First-principles data

GaAlSbAs (I212121)
functional: PET-MAD-S 1.6 (machine-learned potential)
volume: 25.9 Å³ per atom

Sr2HfZrO6 (I4/m)
functional: PBE
volume: 14.1 Å³ per atom

C16 Zr2Ni
functional: PET-OMAD-S (machine-learned potential)
volume: 17.7 Å³ per atom
measured: volume 18.32 Å³/atom (diffraction)

Li8SO3 (Pm-3m)
functional: r2SCAN
volume: 9.7 Å³ per atom